Calculated properties

Compound  Symmetry  Case  expt.  Theory  Remark  Result
Ba2NH  P-3m1  -  -  r²SCAN+rVV10  -  ρ 5.35 g/cm³; cohesive energy 3.63 eV per atom
MnICl  P-3m1  -  -  r²SCAN+U  the magnetic order is undecided  largest atomic magnetic moment 4.60 Bohr magnetons; magnetisation μ_0M 0.00 T; energy advantage of parallel spin alignment over the best alternative arrangement 0.0 meV per magnetic atom
lithium neodymium antimonide Li3NdSb2  P-3m1  -  -  r²SCAN  4f levels left out  calculated band gap E_g 0.0 eV
LiMgH6B  P-42m  -  -  r²SCAN  -  volume per atom 9 Å^3/atom
ZnMn2F6  Immm  -  -  r²SCAN+rVV10  -  calculated band gap E_g 2.8 eV
calcium cobalt tantalum oxide Ca2CoTaO6  P21/c  -  -  PBE  -  volume per atom 11 Å^3/atom
iron oxyhydroxide (FeO(OH))  P213  -  FeO(OH) (goethite, Pnma): formation enthalpy = -559.33 kJ/mol (298.15 K)  r²SCAN+U  -  formation enthalpy -1.4 eV per atom
cesium indium oxide CsInO2  R-3m  -  -  r²SCAN+rVV10  -  ρ 6.94 g/cm³; formation energy with respect to competing phases 23 meV per atom; cohesive energy 4.00 eV per atom
potassium zirconium fluoride KZrF5  P4/mmm  -  -  HSE06  -  net spin moment 0.0 μ_B/atom
MnSbO4  I41md  -  -  r²SCAN+U  the magnetic order is undecided  largest atomic magnetic moment 3.40 Bohr magnetons; magnetisation μ_0M 0.71 T; magnitude of the spin polarization at the Fermi level 100 %; energy advantage of parallel spin alignment over the best alternative arrangement 1.9 meV per magnetic atom
potassium technetium fluoride KTcF6  R-3  -  -  r²SCAN  -  ρ 3.57 g/cm³; formation energy with respect to competing phases -48 meV per atom; cohesive energy 4.15 eV per atom
thorium iron germanide ThFe2Ge2  I4/mmm  no spin  -  r²SCAN  -  ρ 9.83 g/cm³; cohesive energy 4.90 eV per atom; density of states at the Fermi energy 0.67 per eV per atom
rubidium lithium telluride RbLiTe  P4/nmm  -  -  r²SCAN+rVV10  -  formation enthalpy -1.3 eV per atom
bismite (bismuth oxide)  -  -  density = 9.33 g/cm³ (296.45 K), cohesive energy = 1735.6 kJ/mol (298.15 K, enthalpy of atomisation at 298 K)  r²SCAN  -  ρ 9.27 g/cm³; formation energy with respect to competing phases -51 meV per atom; cohesive energy 3.90 eV per atom
NaPS3  P21/m  -  -  r²SCAN  -  modulus of elasticity in shear 5.4 GPa; modulus of elasticity 14 GPa
NaLi2NbO4  Pmn21  -  -  r²SCAN  -  electronic contribution to the dielectric constant from r2SCAN 2.87
AuCsICl2  I4/mmm  -  -  HSE06  -  calculated minimum vertical gap between the valence and conduction bands 2.22 eV; ρ 4.49 g/cm³; formation energy with respect to competing phases 24 meV per atom
barium gadolinium molybdenum oxide Ba2GdMoO6  I4/m  -  -  r²SCAN  -  largest atomic magnetic moment 6.81 Bohr magnetons; magnitude of the spin polarization at the Fermi level 100 %
cesium manganese chloride CsMnCl4  Cmcm  -  -  r²SCAN+U+rVV10  the magnetic order is undecided  largest atomic magnetic moment 3.85 Bohr magnetons; magnetisation μ_0M 0.26 T; magnitude of the spin polarization at the Fermi level 100 %; energy advantage of parallel spin alignment over the best alternative arrangement 3.5 meV per magnetic atom
Sc2BC2  I4/mmm  -  -  PBE  -  formation enthalpy -0.6 eV per atom
Li6MgMoO6F2  Fm-3m  -  -  r²SCAN  -  volume per atom 8 Å^3/atom
CsCl-type LaHg  Pm-3m  -  volume = 28.85 Å³/atom (diffraction)  PBE  -  volume per atom 30 Å^3/atom
Ca2CdAsP  Cmc21  -  -  r²SCAN  -  ρ 4.02 g/cm³; formation energy with respect to competing phases -5 meV per atom; cohesive energy 3.41 eV per atom
Rb3CuC4  I4/mmm  -  -  HSE06  -  calculated band gap E_g 3.5 eV